Simulation summary

Task: estimate the r2SCAN+SOC result for Cs2TaBr3ClI2 in Fmm2 (remark: doubtful: a missing or small moment may come from starting with too little spin, or none).
Answer: electronic density of states near the Fermi level (within about 0.4 eV) 0.627 states/eV per atom

Task: estimate the EAM (force field) result for NiPt5Fe4 in P4/mmm, tetragonal (remark: without LO-TO splitting).
Answer: top zone-centre optical mode 238 cm^-1

Q: What does N12 give for a Hf5CN4(001) slab in I4/mmm, tetragonal (11.3 Å film)?
A: The electronic density of states near the Fermi level (within about 0.2 eV) is 0.335 states/eV per atom.

Task: estimate the DFT-HSE06 result for the Fe_Cr defect (site 2 of 2) in Cr3C2 in Cmcm, orthorhombic (1 in 18).
Answer: electronic density of states near the Fermi level (within about 0.4 eV) 0.461 states/eV per atom

Task: estimate the DFT-HSE06 result for GaI2 in C2.
Answer: a 11.14 angstrom, b-axis lattice constant 8.667 angstrom, unit-cell edge length c 7.319 angstrom, density 3.867 g/cm³, mean nearest-neighbour (NN) spacing 2.680 angstrom and ∠(a, c) of the conventional cell 128.1 degrees

Task: estimate the B3PW91 result for the Se_O defect (next to 1 Nb and 2 Sc) in wolframite-type NbScO4 in P2/c, monoclinic (1 in 16).
Answer: calculated width of the largest electronic gap close to E_F 3.745 eV and calculated energy separation between the highest filled and lowest empty states 3.745 eV
When undoped NbScO4 (monoclinic wolframite-type, P2/c) is measured, the band gap is 4.8 eV (powder, UV-vis diffuse reflectance).

Q: What does DFT-r2SCAN give for the (101) surface of Y5Ag in P4/mmm (13.6 Å film)?
A: The mean nearest-neighbour (NN) spacing is 3.235 angstrom, the film thickness (nucleus to nucleus) is 12.40 angstrom and the minimum interatomic distance is 3.013 angstrom.

Task: estimate the MS1 result for ZnNaSeH in R-3m, rhombohedral.
Answer: calculated width of the largest electronic gap close to E_F 2.711 eV and calculated energy separation between the highest filled and lowest empty states 2.711 eV

Q: What does DFT-HSE06 give for a Ru2LaB2(010) slab in Fddd, orthorhombic (9.1 Å film)?
A: The workfunction is 3.9 eV.

Task: estimate the DFT-PBEsol result for AuNiBa6 in P-31c, trigonal.
Answer: volume 47 A^3/atom

Q: What does DFT-r2SCAN give for Hf4Sr4O11 in Pmm2, orthorhombic?
A: The formation energy from the elements is -3.5 eV per atom.

Q: What does MS0 give for Ba2SrInGaSn2 in P1 (remark: doubtful: it includes the strain energy of another functional's geometry)?
A: The formation energy from the elements is -0.7 eV per atom.